DFT results

Crystal, Symmetry, Case, Functional, Remark, Result, lab value
BiB3S4Cl, P-1, -, r²SCAN+rVV10, -, ρ 4.05 g/cm³; decomposition energy (negative if stable) 58 meV/atom; atomisation energy per atom 4.44 eV per atom, -
Li4Ti3O8, F222, -, r²SCAN+U, -, ρ 3.52 g/cm³; decomposition energy (negative if stable) 47 meV/atom, -
Li4PtHgGe2, R3m, -, r²SCAN, -, ρ 7.91 g/cm³; decomposition energy (negative if stable) 10 meV/atom; atomisation energy per atom 3.02 eV per atom; Fermi-level density of states 0.27 per eV per atom, -
trigonal Ni₈Te₃, P-3m1, -, r²SCAN+rVV10, -, ρ 8.57 g/cm³; atomisation energy per atom 4.26 eV per atom; Fermi-level density of states 0.691 per eV per atom, -
tetragonal SrCaPtAs, P4/nmm, -, GGA-PBE, -, magnetic moment per atom 0.00 μ_B/atom, -
rhombohedral CsKRh₂Te₄, R-3m, -, r²SCAN, -, shear modulus G 25 GPa; elastic modulus (E) 62 GPa, -
La2CoMnO6, C2/m, -, r²SCAN, -, largest local moment 2.66 μ_B; volume magnetization μ0M 0.60 T; energy of the lowest non-ferromagnetic order relative to the ferromagnetic state 7 meV per magnetic atom, "La2CoMnO6 (P21/c): saturation moment per atom = 0.568 μB (powder, 5 K, vibrating-sample magnetometry at 5 T)"
CsY2F7, Cmmm, -, r²SCAN, -, formation enthalpy -4.20 eV per atom, -
triclinic Zn₂(OH)₄·5H₂O, P1, -, r²SCAN+rVV10, -, ρ 2.44 g/cm³; decomposition energy (negative if stable) 27 meV/atom; atomisation energy per atom 3.60 eV per atom, -
orthorhombic GdMn₂PN, Cmcm, -, r²SCAN, -, formation enthalpy -1.09 eV per atom, -
orthorhombic K₃Li₅In₄, I222, -, r²SCAN, -, volume per atom 28.8 Å³/atom, -
tetragonal NaRu₂P₂, I4/mmm, -, r²SCAN, -, formation enthalpy -0.70 eV per atom, -
NaV2F5, Imm2, -, a test of r²SCAN+U's magnetic order (no splitting calculated), -, HSE06-calculated average altermagnetic (AM) splitting of opposite-spin bands 0.000 eV, -
trigonal Ru₄Os₂Cu₃, P-3m1, -, GGA-PBE, -, ρ 13.33 g/cm³; decomposition energy (negative if stable) 45 meV/atom; atomisation energy per atom 6.01 eV per atom; Fermi-level density of states 0.68 per eV per atom, -
orthorhombic GaSbSe₃, Pnma, -, r²SCAN+rVV10, -, ρ 5.43 g/cm³; atomisation energy per atom 3.25 eV per atom, -
Ba2NiAs2, Ibam, -, r²SCAN, -, unsigned degree of spin polarisation at EF 0.0 %, -
rhombohedral NiSn(BO₃)₂, R-3, -, r²SCAN+U, -, shear modulus G 92 GPa; elastic modulus (E) 236 GPa, -
triclinic AgFeS₂, P1, -, r²SCAN, -, ρ 4.54 g/cm³; decomposition energy (negative if stable) 44 meV/atom; atomisation energy per atom 3.76 eV per atom, "AgFeS2 (chalcopyrite, I-42d): density = 4.53 g/cm³"
cubic LaRhBi, F-43m, -, r²SCAN, -, largest local moment 0.15 μ_B; volume magnetization μ0M 0.05 T; unsigned degree of spin polarisation at EF 25 %; energy of the lowest non-ferromagnetic order relative to the ferromagnetic state 1 meV per magnetic atom, -
SrGa2H2, P-3m1, -, r²SCAN, -, shear modulus G 46.6 GPa; elastic modulus (E) 107 GPa, -
monoclinic BeB₂O₄, P2/c, -, r²SCAN+rVV10, -, calculated minimum direct energy gap 6.92 eV, -
Zr3Ni2PdAl3, P-62m, -, r²SCAN, -, magnetic moment per atom 0.00 μ_B/atom, -
monoclinic NaLi₂MgAlS₄, Cc, -, r²SCANh, -, formation enthalpy -1.49 eV per atom, -
rhombohedral Ba₂ThSb₄, R-3m, -, r²SCAN, -, calculated energy band gap 0.00 eV, -
Ag2InGaS4, I-4, -, TASK, -, calculated min. direct gap minus Eg (TASK mGGA) 0.00 eV, -
rhombohedral TiCl₃, R-3c, -, r²SCAN+rVV10, -, ρ 2.92 g/cm³; decomposition energy (negative if stable) 58 meV/atom; atomisation energy per atom 4.14 eV per atom, "TiCl3 (phase not stated): density = 2.66 g/cm³ (298 K, printed as relative density), cohesive energy = 3.93 eV per atom (heats of formation)"
triclinic NbCl₅, P-1, "gap: HSE06, wavelength: 589, thickness: 500", "an independent-particle absorption spectrum (r²SCAN+rVV10, shifted to HSE06's gap)", -, Abbe value 10.6, -
perovskite ScCrO₃, -, -, a study of an altermagnet's splitting in HSE06 (with r²SCAN's k-mesh correction), from a coarse k-mesh, HSE06-calculated average altermagnetic (AM) splitting of opposite-spin bands 0.032 eV, -
tetragonal ZnV₂O₆, I4/mmm, -, r²SCAN+U, -, volume per atom 27.1 Å³/atom, ZnV2O6 (C2): volume = 11.07 Å³/atom (diffraction)
rhombohedral ZnScGaO₄, R3m, -, r²SCAN+rVV10, -, magnetic moment per atom 0.00 μ_B/atom, -
NaTi2O2, R-3m, -, r²SCAN, -, formation enthalpy -2.23 eV per atom, -
Rh4Pt2Al7, P-1, -, r²SCAN, -, formation enthalpy -1.08 eV per atom, -